With hybrid DFT (HSE06), we obtain for Sn<sub>3</sub>CaTe<sub>4</sub> in Cmmm, No. 65 a calculated least direct gap of 0.42 eV, a calculated band gap with spin-orbit coupling of 0.14 eV and a calculated least direct gap with spin-orbit coupling of 0.16 eV.
With hybrid DFT (HSE06), we obtain for Au<sub>2</sub>BaGeSe<sub>2</sub>S<sub>2</sub> in C2, No. 5 a calculated least direct gap of 1.45 eV, a calculated band gap with spin-orbit coupling of 1.36 eV and a calculated least direct gap with spin-orbit coupling of 1.41 eV.
With hybrid DFT (HSE06), we obtain for RuTl<sub>3</sub>Br<sub>7</sub> in P1, No. 1 a calculated least direct gap of 1.44 eV.
Calculations on Cr<sub>2</sub>Sr<sub>5</sub>N<sub>6</sub> in C2/c, No. 15 with hybrid DFT (HSE06) yield a calculated least direct gap of 1.43 eV.
With hybrid DFT (HSE06), we obtain for Ca<sub>3</sub>SbP in C2/m, No. 12 a calculated least direct gap of 2.00 eV, a calculated band gap with spin-orbit coupling of 1.22 eV and a calculated least direct gap with spin-orbit coupling of 1.97 eV.
Calculations on PdS<sub>2</sub> in C2/m, No. 12 with hybrid DFT (HSE06) yield a calculated least direct gap of 1.11 eV and a calculated band gap with spin-orbit coupling of 0.87 eV. Experimentally, PdS2 (Pbca) has a band gap of 0.7 eV.
Calculations on IrBaO<sub>4</sub> in P-1, No. 2 with hybrid DFT (HSE06) yield a calculated least direct gap of 1.81 eV.
With hybrid DFT (HSE06), we obtain for C9H15ClN2O3 in P21 a calculated least direct gap of 4.65 eV and a calculated band gap with spin-orbit coupling of 4.65 eV.
With hybrid DFT (HSE06), we obtain for PuMgTlBr<sub>6</sub> in P-31c, No. 163 a calculated least direct gap of 3.35 eV.
With hybrid DFT (HSE06), we obtain for TeSe<sub>3</sub>O<sub>9</sub> in Cc, No. 9 a calculated least direct gap of 3.70 eV, a calculated band gap with spin-orbit coupling of 3.66 eV and a calculated least direct gap with spin-orbit coupling of 3.70 eV.
Calculations on VLiNa<sub>2</sub>O<sub>4</sub> in Pmn2<sub>1</sub>, No. 31 with hybrid DFT (HSE06) yield a calculated least direct gap of 5.73 eV and a calculated band gap with spin-orbit coupling of 5.66 eV.
Calculations on Cs2Nd2PaSe6 in C2/m with r2SCAN+rVV10 (remark: 4f levels left out) yield a calculated least direct gap of 0.70 eV and a calculated band gap with spin-orbit coupling of 0.59 eV.
With hybrid DFT (HSE06), we obtain for V<sub>2</sub>YLuO<sub>8</sub> in I-4m2, No. 119 a calculated least direct gap of 4.48 eV and a calculated band gap with spin-orbit coupling of 4.48 eV.
With hybrid DFT (HSE06), we obtain for RhPtF<sub>6</sub> in P-1, No. 2 a calculated least direct gap of 2.25 eV.
Calculations on AlCs<sub>3</sub>Sb<sub>2</sub> in Ibam, No. 72 with hybrid DFT (HSE06) yield a calculated least direct gap of 1.23 eV, a calculated band gap with spin-orbit coupling of 1.22 eV and a calculated least direct gap with spin-orbit coupling of 1.22 eV.
With hybrid DFT (HSE06), we obtain for In<sub>2</sub>S<sub>3</sub> in Imm2, No. 44 a calculated least direct gap of 1.89 eV and a calculated band gap with spin-orbit coupling of 1.83 eV. When In2S3 (β, I41/amd) is measured, the smallest direct gap is 2.03 eV (300 K, optical) and the band gap is 2.0 eV (direct).
Calculations on PuNaI<sub>4</sub> in C2/m, No. 12 with hybrid DFT (HSE06) yield a calculated least direct gap of 2.84 eV.
With hybrid DFT (HSE06), we obtain for kotoite-type Ni<sub>3</sub>B<sub>2</sub>O<sub>6</sub> a calculated least direct gap of 5.00 eV.
Calculations on CaScPu2O8 in Pmmn with DFT (r2SCAN) yield a calculated least direct gap of 0.88 eV and a calculated band gap with spin-orbit coupling of 0.54 eV.
With hybrid DFT (HSE06), we obtain for InErSrCl<sub>6</sub> in P-31c, No. 163 (remark: 4f levels left out) a calculated least direct gap of 4.56 eV.
Calculations on MgXe<sub>2</sub>F<sub>16</sub>As<sub>2</sub> in Pbam, No. 55 with hybrid DFT (HSE06) yield a calculated least direct gap of 5.19 eV, a calculated band gap with spin-orbit coupling of 4.97 eV and a calculated least direct gap with spin-orbit coupling of 4.97 eV.
With hybrid DFT (HSE06), we obtain for CeFeP<sub>2</sub>O<sub>8</sub> in P-3, No. 147 a calculated least direct gap of 2.78 eV.
Calculations on BiCa<sub>2</sub>SrN in P4/mmm, No. 123 with r2SCAN+rVV10 yield a calculated least direct gap of 0.48 eV and a calculated band gap with spin-orbit coupling of 0.18 eV.
With DFT (r2SCAN), we obtain for SnMnAg<sub>2</sub>S<sub>4</sub> in I-42m, No. 121 a calculated least direct gap of 0.83 eV and a calculated band gap with spin-orbit coupling of 0.82 eV. In the lab, SnMnAg2S4 (monoclinic) shows a band gap of 2.0 eV.
Calculations on AuYEuTe<sub>3</sub> in Cmcm, No. 63 with hybrid DFT (HSE06) yield a calculated least direct gap of 1.19 eV.
Calculations on Cs<sub>2</sub>SrC<sub>2</sub>O<sub>6</sub> in R-3m, No. 166 with hybrid DFT (HSE06) yield a calculated least direct gap of 6.13 eV and a calculated band gap with spin-orbit coupling of 6.13 eV.
With hybrid DFT (HSE06), we obtain for ErCaTlBr<sub>6</sub> in P-31c, No. 163 (remark: 4f levels left out) a calculated least direct gap of 4.86 eV, a calculated band gap with spin-orbit coupling of 4.43 eV and a calculated least direct gap with spin-orbit coupling of 4.48 eV.
Calculations on Ni<sub>2</sub>MnTi<sub>3</sub>P<sub>6</sub>O<sub>24</sub> in R3, No. 146 with hybrid DFT (HSE06) yield a calculated least direct gap of 2.16 eV.
Calculations on wurtzite ZnO in P63mc with hybrid DFT (HSE06) yield a calculated least direct gap of 2.53 eV and a calculated band gap with spin-orbit coupling of 2.51 eV. In the lab, it shows a band gap of 3.4 eV (wurtzite, 300 K) and a band gap of 3.2 eV (300 K).
With hybrid DFT (HSE06), we obtain for TlGeSbO<sub>6</sub> in P-31c, No. 163 a calculated least direct gap of 2.33 eV, a calculated band gap with spin-orbit coupling of 2.26 eV and a calculated least direct gap with spin-orbit coupling of 2.33 eV.
With GW (G0W0@r2SCAN), we obtain for Zn<sub>4</sub>Te<sub>3</sub>Se in P-43m, No. 215 a calculated least direct gap of 2.38 eV, a quasiparticle weight at valence top of 0.78, a quasiparticle weight at conduction bottom of 0.80, a calculated band gap with spin-orbit coupling of 2.14 eV and a calculated least direct gap with spin-orbit coupling of 2.14 eV.
Calculations on CaCoAsO<sub>4</sub>F in C2/c, No. 15 with hybrid DFT (HSE06) yield a calculated least direct gap of 4.41 eV.